How well do first-principles methods describe C6H13Cl2NO5 (P21)?

Volume. Measurements give 9.63 Å³/atom (293 K, diffraction). Calculations give 9.13 Å³/atom with r2SCAN+rVV10.